PtNi4 (I4/m), -1.5% uniaxial strain along [110]
functional: DFT-r2SCAN
remark: without LO-TO splitting
highest optical phonon frequency at Γ: 262 1/cm

BaCa3Ge8 (R32)
functional: PET-MAD-S 1.6 (machine-learned potential)
remark: without LO-TO splitting
highest optical phonon frequency at Γ: 242 1/cm

In5Ga2N7 (R3m)
functional: DFT-r2SCAN
remark: without LO-TO splitting
highest optical phonon frequency at Γ: 684 1/cm

FeCoNi2 (P4/mmm)
functional: MACE-MPA-0 (machine-learned potential)
remark: without LO-TO splitting
highest optical phonon frequency at Γ: 260 1/cm

CaLa2Cd3 (P4/mmm), on the lattice of CaLa2Zn3
functional: DFT-PBEsol
remark: without LO-TO splitting
highest optical phonon frequency at Γ: 194 1/cm

ZrW3Ge2 (I4mm)
functional: DFT-PBEsol
remark: without LO-TO splitting
highest optical phonon frequency at Γ: 276 1/cm

HfTaW2Si2 (Fmm2)
functional: DFT-r2SCAN
remark: without LO-TO splitting
highest optical phonon frequency at Γ: 457 1/cm

WSnO4 (Pnna), +2.25% biaxial strain in the (100) plane
functional: DFT-HSE06
remark: doubtful: the cell may not be fully relaxed; without LO-TO splitting
highest optical phonon frequency at Γ: 997 1/cm
expt.: unstrained WSnO4 (Pnna): highest zone-centre phonon 778 cm⁻¹ (powder, micro-Raman spectroscopy)